{"formula": "lonsdaleite (C)", "sg": "P63/mmc", "xc": "r²SCAN", "V/N [Å^3/atom]": 5.7, "experiment": "volume 5.56 Å³/atom (diffraction)"}
{"formula": "Ni4Au3In3", "sg": "P2/m", "xc": "r²SCAN", "density of states within about 0.2 eV of the Fermi energy [states/eV per atom]": 0.526, "isotropic shear modulus μ (Hill approximation) [GPa]": 37.07, "Hill Young's modulus EH [GPa]": 101.5, "VRH Poisson's ratio": 0.369, "longitudinal acoustic velocity (polycrystalline average) [km/s]": 3.906, "transverse acoustic velocity vT in polycrystalline form [km/s]": 1.782}
{"formula": "TaMo₃", "sg": "Immm", "xc": "GGA-PBEsol", "formation energy per atom [eV atom⁻¹]": -0.12}
{"formula": "MgTiZnGa", "sg": "Pmmm", "xc": "vdW-DF-C09", "transverse acoustic velocity vT in polycrystalline form [km/s]": 3.447, "elastic-constant Debye temperature TD [K]": 452.3}
{"formula": "Zr3NbAl2C2", "sg": "P-3m1", "case": "P-3m1 order with 0% unlike pairs", "xc": "PBEsol+DMFT", "largest persistent d-electron local moment in the paramagnet [μ_B]": 0.073, "maximum short-time (τ = 0) d-shell moment [μ_B]": 1.703, "quasiparticle mass enhancement 1/Z": 1.022}
{"formula": "ordered SnS₀.₂₅Se₀.₅Te₀.₂₅", "sg": "P4/mmm", "xc": "PET-MAD-S 1.6 (machine-learned potential)", "remark": "without LO-TO splitting", "ω_max(Γ) [cm^-1]": 167}
{"formula": "NbPtS₃Se", "sg": "P3m1", "xc": "r2SCAN+rVV10", "V/N [Å^3/atom]": 20.0}
{"formula": "Mg2CdZn4O7", "sg": "R3m", "xc": "r2SCAN+rVV10", "calculated band gap [eV]": 0.89}